DFT results

ZnSc4C2S (P-6m2); r2SCAN meta-GGA; volume: 16 Å³ per atom
Ga2AlPAs2 (Imm2); r2SCAN meta-GGA; volume: 22 Å³ per atom
rhombohedral AlB4P5 (R3m); PET-OMat-S (machine-learned potential); volume: 13 Å³ per atom
orthorhombic In6PAs4Sb (Pmm2); OFR2; volume: 29 Å³ per atom
rhombohedral SrNiF6 (R-3m); r2SCAN meta-GGA; volume: 12 Å³ per atom; vs experimental value: volume = 12.02 Å³/atom (diffraction)
trigonal HfPtS2Se2 (P3m1); rVV10; volume: 23 Å³ per atom
monoclinic BiSbAlS4Br (Cm); DFT-LDA; volume: 22 Å³ per atom
tetragonal ordered Cd0.25Hg0.25Zn0.5S (P-42m); vdW-DF-cx; volume: 23 Å³ per atom
trigonal ordered Mg0.5Hg0.5Se0.75Te0.25 (P3m1); SevenNet-l3i5+D3(BJ) (machine-learned potential); volume: 29 Å³ per atom
rhombohedral ordered Ga0.4Al0.6N (R3m), at 6 GPa; r2SCAN meta-GGA; volume: 11 Å³ per atom
orthorhombic CaYIr2Ga (Imm2); PET-MAD-S 1.6 (machine-learned potential); volume: 20 Å³ per atom
tetragonal ordered Cd0.5Zn0.5S (P-4m2), at 1.5 GPa; DFT (PBEsol); volume: 21 Å³ per atom
trigonal InAl2NAs2 (P3m1); SCAN0; volume: 20 Å³ per atom
triclinic ordered BaAl0.5Ga1.5O4 (P1); DFT (PBEsol); volume: 15 Å³ per atom
hexagonal InSnSb (P63mc); DFT (PBEsol); volume: 29 Å³ per atom
tetragonal Hf2Ti2O (P4/mmm); AM05; volume: 16 Å³ per atom
rhombohedral LaAlO3 (R-3c), +0.8% uniaxial strain along [0001]; MS1; volume: 11 Å³ per atom; vs experimental value: unstrained LaAlO3 (R-3c): volume = 10.85 Å³/atom (diffraction)
Heusler Co2MnSb (Fm-3m); r2SCAN+rVV10; volume: 13 Å³ per atom
cubic IrRhZnAl (F-43m); OFR2; volume: 13 Å³ per atom
CoNiHg2 (P4/mmm); MACE-MPA-0 (machine-learned potential); volume: 16 Å³ per atom
trigonal Sn3Se4Te2 (P-3m1); SCAN+rVV10; volume: 28 Å³ per atom
tetragonal NbMoVCrC2 (P4mm); optB88-vdW; volume: 12 Å³ per atom
NbAsS (Immm), +3% uniaxial strain along [001]; rev-vdW-DF2; volume: 18 Å³ per atom
NbRuPtAl (I-4m2); r2SCAN meta-GGA; volume: 15 Å³ per atom
monoclinic strontium metaniobate (C2/m); HSE06 hybrid DFT; volume: 15 Å³ per atom; vs experimental value: SrNb2O6 (P21/c): volume = 13.18 Å³/atom (diffraction)
rhombohedral ordered MgSe0.6Te0.4 (R3m); HSE06 hybrid DFT; volume: 29 Å³ per atom
In4PAs2Sb (P-4m2); DFT-LDA; volume: 28 Å³ per atom
tetragonal Al3NAs2 (I-4m2), +3% biaxial strain in the (001) plane; r2SCAN meta-GGA; volume: 18 Å³ per atom
rhombohedral InGa5BSb7 (R3m); DFT (PBEsol); volume: 28 Å³ per atom
Ag2TlGaO4 (P-3m1); r2SCAN meta-GGA; volume: 14 Å³ per atom
monoclinic Sn4PbGeSi2 (Cm); DFT (PBEsol); volume: 30 Å³ per atom
orthorhombic Ba2MgAs2 (Cmc21); DFT (PBEsol); volume: 32 Å³ per atom